First-principles data

Compound & Space group & Case & observed & Theory & Calculated band-gap energy [eV] \\
\hline
Cu2 Ni2 Rh1 Ti1 & No. 44 & 1 + 1 superlattice & - & HSE06 & 0.00 \\
PdCuTe2Se2 & P2/m & 3 + 3 superlattice & - & HSE06 & 0.00 \\
Ag1 H4 Li3 Se4 & No. 3 & - & - & rSCAN & 2.62 \\
Al2 Mg1 Y3 & No. 123 & - & - & HISS & 0.00 \\
In1 O3 Y1 & No. 194 & - & In1 O3 Y1 (P63cm): band gap 3.8 eV (powder, diffuse reflectance edge) & HSE06 & 3.57 \\
Ag1 Ga1 S1 Se1 & No. 25 & 1 + 1 superlattice & Ag1 Ga1 S1 Se1 (alloy, I-42d): band gap 2.33 eV (nanostructure, UV-vis absorption edge extrapolation) & HSE06 & 1.09 \\
B1 Pd2 & No. 58 & - & - & LDA & 0.00 \\
ZnInAsS & R3m & - & - & GW (G0W0 from HSE06) & 1.19 \\
SrMgCu2 & P4/mmm & - & - & HSE06 & 0.00 \\
ZnCN2 & R-3m & - & ZnCN2 (I-42d): band gap 4.32 eV (indirect gap) & HSE03 & 3.17 \\
Al2 Co1 Ir1 & No. 123 & 1 + 1 superlattice & - & HSE06 & 0.00 \\
C2 Cu1 K1 & No. 131 & - & - & MS-PBEl & 2.18 \\
Ag1 Bi1 Se3 Sr1 & No. 11 & - & - & GW (G0W0 from r²SCAN) & 1.53 \\
Ba2 O6 Ti1 Zr1 & No. 99 & 2 + 2 superlattice & Ba2 O6 Ti1 Zr1 (alloy, Pm-3m): band gap 3.3 eV (diffuse reflectance) & r2SCAN & 2.17 \\
As1 Ti2 & No. 139 & - & - & PBEsol & 0.00 \\
Co1 Cu6 Ir1 Ni1 Pt1 & No. 1 & 2 + 2 superlattice & - & PBEsol+DMFT & 0.00 \\
CdHgSe2 & R-3m & - & - & HSE06 & 0.00 \\
Ge1 Ni1 Pd1 Pt2 Si1 & No. 156 & 4 + 4 superlattice & - & PBEsol & 0.00 \\
Na1 S2 Tm1 & No. 166 & - & - & PBEsol+SOC & 0.00 \\
Cd1 N2 Sn1 & No. 122 & - & - & HSE06 & 0.58 \\
Cs1 K1 N4 Nb1 V1 & No. 216 & 1 + 1 superlattice & - & DD-RSH-CAM & 2.03 \\
As1 In1 S1 Se2 & No. 156 & - & - & HSE06 & 0.95 \\
Al2 Mg1 S4 & No. 82 & - & Al2 Mg1 S4 (Pnma): band gap 4.14 eV (single crystal, 300 K, optical energy gap) & TPSS & 3.56 \\
chalcopyrite ZnSnSb₂ & - & - & band gap 0.4 eV & evGW@r²SCAN & 0.53 \\